Computed values

According to a learned potential, harmonic, on a structure that the potential relaxed and DFT didn't, La1 O1 Sb1 Zn1 (#129) (element: Sb) has a wavenumber of the lowest-lying q = 0 optical phonon computed with an ML potential (negative for an unstable mode) of 63 cm⁻¹, a maximum phonon frequency at Γ from a machine-learned interatomic potential (no NAC) of 409 cm⁻¹, a lowest cell-doubling zone-boundary phonon frequency (MLIP, imaginary modes shown as negative) of 27 cm⁻¹, a largest imaginary phonon frequency from a machine-learning potential (given as negative, 0 if none) of 0 cm⁻¹, a maximum phonon frequency (machine-learning potential) of 497 cm⁻¹ and a mean phonon frequency ⟨ω⟩ (MLIP) of 183 cm⁻¹.

At the r2SCAN+rVV10 level, Au2 Cd1 Se4 (#81) shows a lowest zone-center optical phonon frequency of 32 cm⁻¹ and a highest Γ-point phonon frequency including LO–TO splitting of 232 cm⁻¹.

At the DFT (r2SCAN) level, Ag2 K1 P1 S4 (#121) shows a crystal density of 3.79 g/cm³, an energy relative to competing phases of -19 meV/atom and a cohesive energy (E_coh) of 3.32 eV per atom.

At the DFT (r2SCAN) level, HfSb (P63/mmc) shows a r2SCAN resistivity of a square wire of width 8 nm at 300 K of 25.6 μΩ-cm.

At the r2SCAN+D4 level, Cl2 O11 Te6 (#4) shows a crystal density of 5.19 g/cm³ and an energy relative to competing phases of 38 meV/atom. Experimentally, Cl2 O11 Te6 (Cmcm) has a density of 5.52 g/cm³ (X-ray density).

According to DFT (r2SCAN), Al1 Ir1 Li1 Mg1 (#166) has an electrical resistivity due to phonon scattering at 300 K in the direction of highest conductivity, calculated with r²SCAN of 7.63 μΩ-cm.

According to DFT (r2SCAN), Cs1 Na1 Se1 (#194) has a volume of 35.8 A^3/atom. In the lab, Cs1 Na1 Se1 (P4/nmm) shows a volume of 33.56 Å³/atom (diffraction).

According to a calculation of effective masses (r2SCAN on HSE06's structure, without spin-orbit coupling), Mg1 O4 Ti1 Zn1 (#74) has a hole effective mass in the lightest direction of 1.36 m₀, a m_h* along the heaviest direction of 2.93 m₀, an energy separation between the highest and second-highest valence bands at the VBM k-point of 0.06 eV, a smallest splitting between the lowest and next conduction bands near the conduction band minimum of 0.61 eV and a minimum splitting between the top two valence bands near the VBM of 0.00 eV.

At the r2SCAN+rVV10 with independent particles and G0W0's gap level, aluminium oxyiodide (#29) (gap: G0W0, wavelength: 230, thickness: 500) shows a high-frequency dielectric constant ε_∞ in the independent-particle approximation of 3.35.

At the Boltzmann equation in PET-MAD, on a structure that the potential relaxed and DFT didn't level, NbO2Br (Pnma) (temperature: 300) shows an average κ_L at 300 K (MLIP, BTE) of 6.43 W/(m·K), a phonon thermal conductivity in the direction of highest conductivity at 300 K from Boltzmann transport calculations with an ML potential of 10.04 W/(m·K), a smallest eigenvalue of κ_lat (ML potential, phonon BTE, T = 300 K) of 1.42 W/(m·K), an anisotropy factor κ_lat(max)/κ_lat(min) at T = 300 K from the BTE with MLIP force constants of 7.06, a directionally averaged lattice thermal conductivity κ_L of the isotopically pure crystal at 300 K from the phonon BTE with an ML potential of 6.47 W/(m·K) and an average phonon broadening relative to mode frequency at 300 K from the BTE with a machine-learning force field of 2.3 %.

According to r2SCAN+rVV10, Ca2 Cl7 Rb3 (#139) has a volume of 31.5 A^3/atom.

At the r2SCAN+rVV10 level, F1 Sm1 Te1 (#129) shows a ΔH_f of -2.93 eV per atom.